First-principles data

We ran PET-OMat-S+D3(BJ) (machine-learned potential) on Ga3AlAs4 [Pmm2] and found that its volume per atom is 23 A^3/atom.
When CuAl2-type Zr₂Ni ((100) biaxial strain, ε = +1.5%) is calculated with EAM (force field), the volume per atom is 18 A^3/atom. Experimentally, unstrained Zr2Ni (I4/mcm) has a volume of 18.47 Å³/atom (diffraction).
When MgHfHg6 [P-6m2] (-0.75% uniaxial strain along [0001]) is calculated with r²SCAN, the volume per atom is 21 A^3/atom.
We ran SevenNet-l3i5 (machine-learned potential) on antifluorite Be₂C and found that its volume per atom is 7 A^3/atom. Experimentally, it has a volume of 6.77 Å³/atom (diffraction).
When Pb₂HfSnO₆ [P4/mmm, tetragonal] is calculated with MACE-MPA-0 (machine-learned potential), the volume per atom is 14 A^3/atom.
When ordered WSe₁.₅S₀.₅ [Cm, monoclinic] is calculated with rev-vdW-DF2, the volume per atom is 20 A^3/atom.
When YLuO3 [R32] (+2% biaxial strain in the (11-20) plane) is calculated with GGA-PBE, the volume per atom is 15 A^3/atom.
We ran RPBE on bcc Fe [Im3̄m, cubic] and found that its volume per atom is 12 A^3/atom. Experiment gives it a volume of 11.70 Å³/atom (8 K, diffraction).